{"compound": "C10H8BCl2N2", "space_group": "P-1", "method": "rVV10", "lattice constant a [Å]": 6.875, "lattice constant b [Å]": 8.618, "lattice constant c [Å]": 9.241, "density [g/cm³]": 1.586, "mean distance to the nearest neighbour [Å]": 1.229, "experiment": "a = 6.899, b = 8.749, c = 9.278 Å (100 K, X-ray diffraction, on the paper's own axes)"}
{"compound": "NbTaO4", "space_group": "Pmn2_1", "system": "pressurized to 10 GPa", "method": "DFT (r2SCAN)", "lattice constant a [Å]": 2.859, "lattice constant b [Å]": 9.812, "lattice constant c [Å]": 4.873, "density [g/cm³]": 8.207, "mean distance to the nearest neighbour [Å]": 1.974, "shortest distance from Ta to its first shell of neighbours [Å]": 1.940}
{"compound": "YMg2SbO6", "space_group": "R3", "method": "hybrid DFT (HSE06)", "lattice constant a [Å]": 5.304, "lattice constant c [Å]": 14.33, "density [g/cm³]": 5.069, "mean distance to the nearest neighbour [Å]": 2.023, "shortest distance from Mg to its first shell of neighbours [Å]": 2.018, "longest distance from Mg to its first shell of neighbours [Å]": 2.228}
{"compound": "epsilon-TiO", "method": "DFT (r2SCAN)", "lattice constant a [Å]": 4.979, "lattice constant c [Å]": 2.867, "density [g/cm³]": 5.169, "mean distance to the nearest neighbour [Å]": 2.008, "experiment": "a = 4.994, c = 2.877 Å (single crystal, X-ray diffraction); TiO (cubic, Fm-3m): density 4.93 g/cm³"}